Q: What does DFT (r2SCAN) give for GeMn3Nb3SiZn (space group P-6, No. 174)?
A: The B0 is 146 GPa.

Task: estimate the DFT (r2SCAN) result for cesium tin triiodide (space group Pnma, No. 62).
Answer: B0 16 GPa

Measurements on Mo5Si3 (I4/mcm) find a bulk modulus of 242 GPa (single crystal, average of single-crystal elastic constants).
Q: What does DFT (r2SCAN) give for tetragonal pentamolybdenum trisilicide?
A: The B0 is 256 GPa.

Task: estimate the DFT (r2SCAN) result for F8H2Mo (space group P1, No. 1).
Answer: B0 6 GPa

Q: What does DFT (r2SCAN) give for TiMo4Fe3 intermetallic (space group R-3m, No. 166)?
A: The B0 is 198 GPa.

Q: What does DFT (r2SCAN) give for the copper indium oxide CuIn3O6 (space group Ia-3, No. 206)?
A: The B0 is 166 GPa.

Task: estimate the DFT (r2SCAN) result for Ti2Ta2N3 (space group R-3m).
Answer: B0 294 GPa

Q: What does r²SCAN+rVV10 give for the copper magnesium manganese oxide Cu3Mg3MnO8 (space group C2/m, No. 12)?
A: The B0 is 149 GPa.